compound & space group & case & measured & functional & remark & result \\
\hline
In3GaP4 & P-43m & - & - & the study of doping limits (r2SCAN+rVV10, against HSE06's band edges) & - & CBM energy minus n-type Fermi-level pinning energy -0.53 eV; p-type Fermi level limit above E$_{v}$ -0.41 eV; lower of the n-type and p-type doping limits -0.53 eV \\
Y$_{3}$AsN$_{2}$ & P6$_{3}$/mmc & NM calculation & - & r2SCAN & - & formation energy from the elements -1.70 eV/atom \\
AgNa$_{4}$Cl$_{5}$ & I4/m & - & - & r2SCAN+rVV10 & - & magnetization M 0.00 μB/atom \\
Ta2NbS6 & C2/m & - & - & r2SCAN+D4 & - & D$_{calc}$ 5.88 g/cm^3; energy above the lowest-energy combination of other phases 22 meV per atom; density of states at the Fermi level 0.35 per eV per atom \\
ZnCd$_{2}$O$_{3}$ & Imm2 & - & - & HSE06 & - & formation energy from the elements -1.16 eV/atom \\
Th$_{4}$GeSe$_{3}$ & I4/mmm & - & - & r2SCAN & - & D$_{calc}$ 9.58 g/cm^3; energy above the lowest-energy combination of other phases 2 meV per atom; atomisation energy per atom 5.97 eV/atom; density of states at the Fermi level 0.69 per eV per atom \\
Cd$_{2}$IrCe & Cmcm & - & - & r2SCAN & the magnetic order is undecided & magnetization M 0.00 μB/atom \\
Sn$_{2}$Y & Cmcm & face: (0 1 0), rich: Y & - & PBEsol & - & γ_(010) (most stable termination, Y-rich limit) 0.87 J/m2; WF of the (010) surface with the termination favored at the yttrium-rich chemical potential limit 2.86 eV \\
Sr8Sb4OF2 & I4/mmm & - & - & HSE06 & - & computed bandgap energy 1.54 eV \\
FeCo3B4 & Pm & dilute Be solute & - & r2SCAN & - & ΔH$_{sol}$(Be on Fe site) -0.14 eV; ΔH$_{sol}$(Be on Fe site) at saturation 0.36 eV; Be_Fe defect relaxation volume ΔV$_{rel}$ -2.1 Å³ \\
Cd$_{2}$SrP$_{2}$ & P$\bar{3}$m1 & Vac$_\text{Cd}^{0}$, Cd-rich & - & r2SCAN & - & defect formation energy 2.06 eV \\
LiMg6CrO8 & P4/mmm & - & - & HSE06 & - & D$_{calc}$ 3.78 g/cm^3; energy above the lowest-energy combination of other phases 52 meV per atom \\
SrAl$_{4}$O$_{7}$ (strontium dialuminate) & C2/c & K$_\text{Sr}$ & - & r2SCAN, against HSE06's band edges & - & acceptor level above the VBM 1.07 eV; ionization energy of the deepest defect level, measured from the nearer band edge 1.07 eV \\
Ga$_{2}$Ti$_{3}$N & P4$_{1}$32 & (221) surface & - & r2SCAN & - & E$_{surf}$ 2.00 J/m2 \\
Na3BrCl2 & P-3m1 & (10-12) surface & - & r2SCAN & - & ionization potential 6.40 eV \\
chalcopyrite silver gallium disulfide & - & - & band gap = 2.65 eV & DD-RSH-CAM with spin-orbit coupling & - & computed bandgap energy 2.82 eV \\
Hf$_{3}$Te$_{4}$ & C2/m & - & - & r2SCAN+rVV10 & - & elastic shear modulus 40 GPa; E-modulus 102 GPa \\
In$_{3}$AgSb$_{2}$Te$_{2}$ & P$\bar{4}$m2 & H$_\text{i}$ & - & r2SCAN+rVV10, against HSE06's band edges & - & formation energy of H_i⁺ at the VBM 1.26 eV \\
CdSiAsP & I2$_{1}$2$_{1}$2$_{1}$ & - & - & HSE06 & - & computed direct gap E$_{g}$^dir 1.85 eV; computed E$_{g}$ (with SOC) 1.83 eV \\
PbZrO$_{3}$ (lead(II) zirconate) & Amm2 & - & - & a fit to the RPA's screening (on r2SCAN's bands) & - & range-separation parameter 1.36 Å⁻¹ \\
Ba4Mg(CN2)4F2 & I-4 & - & - & r2SCAN+U ΔSCF, scaled to measurement & - & estimated energy of the first Ce³⁺ 4f–5d absorption band 3.43 eV \\
MnFeAl & Pmmm & - & - & r2SCAN & - & formation energy from the elements -0.14 eV/atom \\
AlZn$_{3}$Pt$_{4}$ & I4/mmm & (001) surface & - & r2SCAN & - & vacuum work function 4.20 eV \\
ordered In$_{0.5}$Al$_{0.5}$Sb & P$\bar{4}$m2 & (112) surface & - & RPBE & - & DFT-RPBE adsorption energy E$_{ads}$ of C 3.86 eV \\
Li4GeO4 & Cmcm & - & - & HSE06 & - & magnetization M 0.00 μB/atom \\
OsRe$_{2}$Ti$_{3}$Si$_{3}$ & Amm2 & - & - & r2SCAN & - & formation energy from the elements -0.81 eV/atom \\
ordered Cd$_{0.2}$Zn$_{0.8}$Se & I$\bar{4}$ & (310) surface & - & r2SCAN+rVV10 & - & E$_{surf}$ 0.69 J/m2 \\
Rh$_{17}$Cr$_{12}$ & I$\bar{4}$3m & - & - & r2SCAN & - & highest magnetic moment on any atom 2.33 μB; μ_0M_s 0.00 T; absolute spin polarisation at the Fermi level 0.00 %; energy change from FM to the most stable non-FM ordering -189 meV per magnetic atom \\
Eu$_{3}$H & P6$_{3}$/mcm & (30$\bar{3}$1) surface & - & r2SCAN & - & E$_{surf}$ 0.64 J/m2 \\
Nd3Se2I5 & Pnma & interstitial H & - & r2SCAN+rVV10, against HSE06's band edges & 4f levels left out & ionization energy of the deepest defect level, measured from the nearer band edge 1.26 eV; depth of the donor charge transition level from the CBM 1.26 eV; acceptor level above the VBM 1.54 eV; formation energy of H_i⁺ at the VBM 0.45 eV \\
Be2PbGeP4 & I-4 & start: r²SCAN & - & G₀W₀@r2SCAN & - & lowest direct E$_{g}$^QP (G0W0 from r2SCAN) 1.39 eV; ΔE$_{g}$ (direct minus fundamental, G0W0 from r²SCAN) 0.50 eV \\
Mo$_{3}$B$_{2}$ & P4/mbm & (211) surface & - & r2SCAN & - & vacuum work function 4.42 eV \\